With PET-MAD-S 1.6 (machine-learned potential), we obtain for ordered Ti$_{0.5}$Zr$_{1.5}$NbN$_3$ in P-6m2, hexagonal (remark: without LO-TO splitting) a highest phonon wavenumber at q = 0 (without LO–TO splitting) of 671 cm^-1.
Calculations on ordered Mg$_{0.4}$Zn$_{0.6}$S$_{0.2}$Se$_{0.8}$ in R3m, rhombohedral (-1.6% (10-10) biaxial strain) with DFT (r2SCAN) (remark: without LO-TO splitting) yield a highest phonon wavenumber at q = 0 (without LO–TO splitting) of 346 cm^-1.
With DFT (r2SCAN), we obtain for K$_2$TeBr$_4$I$_2$ in I4/m, tetragonal (-3% (001) biaxial strain) (remark: without LO-TO splitting) a highest phonon wavenumber at q = 0 (without LO–TO splitting) of 179 cm^-1.
Calculations on ordered Mg$_{0.25}$Cd$_{0.5}$Hg$_{0.25}$Te in P-42m, tetragonal with MACE-MPA-0 (machine-learned potential) (remark: without LO-TO splitting) yield a highest phonon wavenumber at q = 0 (without LO–TO splitting) of 216 cm^-1.
With PET-OMAD-S (machine-learned potential), we obtain for ZnTlAlS4 in I-4 (remark: without LO-TO splitting) a highest phonon wavenumber at q = 0 (without LO–TO splitting) of 427 cm^-1.
With hybrid DFT (HSE06), we obtain for CdSn$_3$Te$_4$ in P4/mmm, tetragonal (remark: without LO-TO splitting) a highest phonon wavenumber at q = 0 (without LO–TO splitting) of 114 cm^-1.
Calculations on SrZnC2O6 in R-3 (+1.5% biaxial strain in the (10-10) plane, other dimensions held) with DFT (r2SCAN) (remark: without LO-TO splitting) yield a highest phonon wavenumber at q = 0 (without LO–TO splitting) of 1408 cm^-1.
With DFT (r2SCAN), we obtain for In$_2$CoNiSb$_2$ in R3m, rhombohedral ((10-10) biaxial strain, ε$_∥$ = +1%, ε$_⊥$ = 0) (remark: without LO-TO splitting) a highest phonon wavenumber at q = 0 (without LO–TO splitting) of 186 cm^-1.
With rigid-ion Morse (force field), we obtain for rutile germanium oxide in P4$_2$/mnm, tetragonal ([001], [110] shear strain component = +1.5%) (remark: without LO-TO splitting) a highest phonon wavenumber at q = 0 (without LO–TO splitting) of 975 cm^-1. Experiment gives unstrained GeO2 (rutile-type, P42/mnm) a highest zone-centre phonon of 873 cm⁻¹ (300 K, micro-Raman spectroscopy).
With SevenNet-l3i5 (machine-learned potential), we obtain for RhCo5 in P4/mmm (on the lattice of RhCu5) (remark: without LO-TO splitting) a highest phonon wavenumber at q = 0 (without LO–TO splitting) of 201 cm^-1.
With DFT (PBEsol), we obtain for Na$_2$ZnSiSe$_2$S$_2$ in C2, monoclinic (remark: without LO-TO splitting) a highest phonon wavenumber at q = 0 (without LO–TO splitting) of 511 cm^-1.
With DFT (PBEsol), we obtain for PtAl$_7$ in Fm-3m, cubic (remark: without LO-TO splitting) a highest phonon wavenumber at q = 0 (without LO–TO splitting) of 373 cm^-1.